| Formula | Symmetry | Functional | Remark | Result | expt. |
|---|---|---|---|---|---|
| paraelectric SbSI | Pnma, no. 62 | DFT-r2SCAN | - | V/N 32.0 Å^3/atom | volume 29.73 Å³/atom (diffraction) |
| B1 RbI | - | r2SCANh | - | elastic constant C33 27.3 GPa; elastic constant C44 3.0 GPa; elastic constant C66 3.0 GPa | C44 2.87 GPa (single crystal, 300 K) |
| chromite (Cr2FeO4) | - | r2SCAN+D3 | D3 may have made this false | formation energy from the elements -2.17 eV/atom | formation enthalpy -1444.7 kJ/mol (chromite, 298 K) |
| CrAs | Pnma | revPBE+D3 | - | G (polycrystalline average) 83.5 GPa; polycrystalline Young's modulus E 199 GPa; Poisson's ratio (polycrystalline average) 0.190; elastic constant C11 214 GPa; elastic constant C12 80.7 GPa; elastic constant C13 66.6 GPa | - |